Simulation summary

crystal & space group & theory & result & experiment \\
\hline
cubic Li$_{6}$CdI$_{8}$ & Fm$\bar{3}$m & r2SCAN+rVV10 & volume 28.5 Å³/atom & - \\
monoclinic Ba$_{2}$AuIn & P2$_{1}$/m & r²SCAN & nearest neighbours (Au–In) 2.85 Å; nearest neighbours (Ba–Au) 3.36 Å & - \\
trigonal KAg$_{2}$FeV$_{2}$O$_{8}$ & P$\bar{3}$ & r2SCAN+U & Curie Weiss temperature -5.9 K & Curie-Weiss temperature -20 K (roughly, from the magnetic susceptibility, on a powder) \\
orthorhombic CeRh$_{2}$Si & Cmcm & r²SCAN & field gradient Vzz (Si) -1.69 ×10²¹ V/m²; field gradient's asymmetry (Si) 0.04 & - \\
MgCu2Si & Cmcm & r²SCAN & bulk modulus 91 GPa & - \\
triclinic C$_{14}$H$_{14}$CdN$_{2}$O$_{5}$ & P$\bar{1}$ & r2SCAN+rVV10 & electron mass (at 5° from a) 2.9 m_e; electron mass (at 12° from b) 14 m_e & - \\
cubic UNi$_{4}$Al & F$\bar{4}$3m & r²SCAN & bulk modulus 174 GPa & - \\
monoclinic TaO$_{2}$ & P2$_{1}$/c & r2SCAN shifted to the HSE06 gap & calculated onset above band gap 0.45 eV; onset of direct absorption at 10 per μm 1.66 eV; direct absorption at 589 nm 35 per μm; efficiency of an ideal solar cell 0.5 μm thick by direct absorption 19.3 % & - \\
tetragonal MnNiPtZn & I$\bar{4}$m2 & r²SCAN & states at the Fermi level 0.19 per eV per atom & - \\
In7Se10 & R32 & r2SCAN+rVV10 & distance to the next valence band 0.05 eV & - \\
rhombohedral NaLa$_{2}$PaS$_{6}$ & R3 & r2SCAN+rVV10 shifted to the HSE06 gap & onset of direct absorption at 1 per μm 3.39 eV; calculated onset above band gap 0.06 eV; onset of direct absorption at 10 per μm 3.66 eV; direct absorption at 589 nm 0.00 per μm; efficiency of an ideal solar cell 0.5 μm thick by direct absorption 1.6 % & - \\
YAuZn3 & Cmcm & r²SCAN & nearest neighbours (Zn–Zn) 2.52 Å; nearest neighbours (Au–Zn) 2.53 Å; nearest neighbours (Y–Au) 3.07 Å & - \\
monoclinic NaBaMnCl$_{6}$ & C2 & r2SCAN+U+rVV10 & energy above hull 69 meV/atom; density 2.84 g/cm³ & - \\
rhombohedral AgFe(CO$_{3}$)$_{2}$ & R$\bar{3}$ & r2SCAN+U & electron mass (in the ab plane) 7.5 m_e & - \\
Ca6Au5Ge & Cmmm & r²SCAN & permittivity at 633 nm (ε1) -9.3; permittivity at 633 nm (ε2) 6.4 & - \\
orthorhombic PdSnTe & Pca2$_{1}$ & r²SCAN & formation energy -0.43 eV/atom & - \\
hexagonal SmPdP & P6$_{3}$/mmc & r²SCAN & mean Bader charge (Sm) 1.71 e; mean Bader charge (Pd) -0.67 e; mean Bader charge (P) -1.04 e & - \\
orthorhombic TiCoPtCu & Pmmm & r²SCAN & plasma frequency 2.72 eV; rms Fermi velocity 3.67 ×10⁵ m/s; resistivity times mean free path 29.6 ×10⁻¹⁶ Ω m²; lowest plasma frequency 2.64 eV; highest plasma frequency 2.83 eV; resistivity times mean free path along best axis 24.3 ×10⁻¹⁶ Ω m² & - \\
ScPd6Cu5 & Cmmm & r²SCAN & plasma frequency 4.63 eV; rms Fermi velocity 6.94 ×10⁵ m/s; resistivity times mean free path 16.7 ×10⁻¹⁶ Ω m²; lowest plasma frequency 4.16 eV; highest plasma frequency 4.97 eV; resistivity times mean free path along best axis 14.6 ×10⁻¹⁶ Ω m² & - \\
cubic CoRh$_{2}$O$_{4}$ & Fd$\bar{3}$m & GW (G₀W₀@r2SCAN) & calculated band gap 1.85 eV & - \\
trigonal BiPd$_{2}$Se$_{3}$ & P$\bar{3}$m1 & r²SCAN & absorption of a small sphere in water (400 to 700 nm) 17 μm²/μm³; absorption of a small sphere in water (700 to 1350 nm) 4.6 μm²/μm³ & - \\
hexagonal TbPdIn & P$\bar{6}$2m & r²SCAN & interband ε2 (3 eV) 11; interband ε2 (5 eV) 6.8 & - \\
tetragonal BaScSi & P4/nmm & r²SCAN & formation energy -0.56 eV/atom & - \\
corundum-type In$_{2}$S$_{3}$ & - & r²SCAN & electron density of states mass 0.11 m_e; effective density of conduction states at 300 K 8.7e+17 per cm³; distance to the next conduction band 1.58 eV; hole mass 0.99 m_e; hole density of states mass 3.4 m_e; effective density of valence states at 300 K 1.6e+20 per cm³ & - \\